DFT results

1. V2CSi (R-3m, rhombohedral), (11-20) facet, thickness t = 7.2 Å: PBEsol surface energy σ 2.67 J/m2
2. ε-InSe (P-6m2), sheet, 1 layer: PBE+D3(BJ) cleavage energy E_cl 0.31 J/m2
3. rock-salt YbS (Fm-3m, cubic), (001) facet, thickness t = 17.0 Å: r²SCAN (remark: 4f levels left out) electron affinity χ 2.51 eV
4. ordered Cd0.75Hg0.25Te (P-43m, cubic): Stillinger-Weber (force field) V/N 33.9 Å³/atom
5. Ti2CN (R-3m), O substituting for N, 1 in 7: SevenNet-l3i5 (machine-learned potential) substitutional energy -1.56 eV
6. cubic Ba2YTaO6, (110) facet, thickness t = 12.0 Å: MACE-MPA-0+D3(BJ) (machine-learned potential) surface energy σ 1.58 J/m2
7. Pt3SSe5 (P31m, trigonal), 2D form, 3 layers thick: PBE (remark: doubtful) electron affinity χ 4.94 eV
8. Sr2PdO3 (Immm, orthorhombic), (010) facet, thickness t = 7.9 Å: PBEsol vacuum work function 3.32 eV
9. CuSbPCl (P3m1, trigonal), 2D form, 1 ML: PBE+D3(BJ) calculated E_gap 0.63 eV
10. Ga4PbSi (R3m, rhombohedral): PW91 density of states N(E) averaged over approximately E_F ± 0.4 eV 0.425 states/eV per atom
11. In3GaSe4 (Cm), sheet, 1 layer: PBE+D3(BJ) enthalpy of formation -0.42 eV per atom
12. NiAs-type CrTe (P63/mmc): PBEsol V/N 20.9 Å³/atom [measured: volume = 21.31 Å³/atom (diffraction)]
13. Mg2AlN2I (I-4m2, tetragonal), Li incorporated on the Mg sublattice (LiMg) (4-fold site), site fraction 1/10: r²SCAN net spin magnetic moment per cell 0.936 μB, maximum atom-resolved spin moment 0.125 μB
14. SrCuNiAs2 (I-4m2, tetragonal), (100) facet, thickness t = 8.3 Å: PBEsol average distance from each atom to its closest neighbor 2.484 Å, extent of the slab's atomic coordinates along the surface normal 6.759 Å, smallest interatomic separation 2.277 Å
15. Ni4GeSi (Pmn21), (010) surface, 15.0 Å film: BLYP vacuum work function 4.11 eV
16. Pb3Hf3N8 (Imm2, orthorhombic), O incorporated on the N sublattice (ON) (site 4 of 4), site fraction 1/16: PBE substitutional energy -3.45 eV
17. InYAl2N4 (P3m1, trigonal), (11-20) facet, thickness t = 8.5 Å: PBE0@PBE calculated smallest direct gap 3.047 eV
18. MoNbS2Se2 (P-6m2, hexagonal), Bi incorporated on the Se sublattice (BiSe), site fraction 1/8: GFN1-xTB (tight binding) density of states N(E) averaged over approximately E_F ± 0.4 eV 0.572 states/eV per atom
19. Cr6CdGe (Pm-3, cubic), neutral vacancy on the Ge sublattice (VGe), simulation box of 32 atoms: PBEsol average outward displacement of the defect's nearest neighbors -0.101 Å, largest displacement magnitude among host-lattice atoms 0.102 Å
20. Pd2PtCo3O6, (100) thin film, ≈13-Å-thick layer with the outermost O substituted by Se, indices in the ordered crystal's lattice basis: PBE density of states N(E) averaged over approximately E_F ± 0.2 eV 0.386 states/eV per atom
21. BiSbSeTe2 (Cm, monoclinic), neutral Bi self-interstitial (Bi_i), simulation box of 30 atoms: PBE+D3(BJ) largest displacement magnitude among host-lattice atoms 3.576 Å
22. Sr2FeH6 (Fm-3m, cubic), neutral Fe self-interstitial (Fe_i), simulation box of 36 atoms: PBEsol (remark: doubtful: the moment doesn't fit the electron count, so bands are partly filled on this k-mesh) net spin magnetic moment per cell 3.407 μB, maximum atom-resolved spin moment 1.805 μB
23. FeCo2Pd5 (Pm): LAK magnetic moment 1.09 μ_B/atom
24. NaBaPdH3 (P63/mmc, hexagonal), Li incorporated on the Na sublattice (LiNa), site fraction 1/6: revPBE calculated largest spacing between adjacent energy levels near the Fermi level 1.473 eV, calculated E_gap (HOMO-LUMO) 1.473 eV
25. orthorhombic LaTiO3, (001) facet, thickness t = 5.5 Å: PBEsol vacuum work function 2.63 eV
26. CsRbSnI6 (F-43m, cubic): HSE03 calculated largest spacing between adjacent energy levels near the Fermi level 2.126 eV, calculated E_gap (HOMO-LUMO) 0.460 eV
27. YBiCl6 (P4/mmm, tetragonal): PET-MAD-S 1.6 (machine-learned potential) ΔE_mix vs. Pm-3m BiCl3 and Pm-3m YCl3 4.035 meV atom⁻¹
28. CsTlClI (P4mm, tetragonal): PBE unit-cell edge length a 4.973 Å, cell length c 7.797 Å
29. half-Heusler MnPtSb, neutral Sb antisite on the Pt site (SbPt), simulation box of 24 atoms: PBEsol average outward displacement of the defect's nearest neighbors 0.190 Å, largest displacement magnitude among host-lattice atoms 0.253 Å
30. W2MoS6 (Cm), sheet, 1 layer: rVV10 average distance from each atom to its closest neighbor 2.435 Å, out-of-plane distance between the outermost atoms 3.166 Å, unit-cell edge length a 3.214 Å, lattice parameter b 16.69 Å
31. MoSSe (P-6m2, hexagonal), P incorporated on the Se sublattice (PSe), +2% biaxial strain in the (0001) plane, 1/8 doping: LDA (remark: doubtful: it includes the strain energy of another functional's geometry) substitutional energy 1.24 eV
32. InCu3O2 (R-3m), (0001) surface, 13.1 Å film: PBE surface energy σ 0.07 J/m2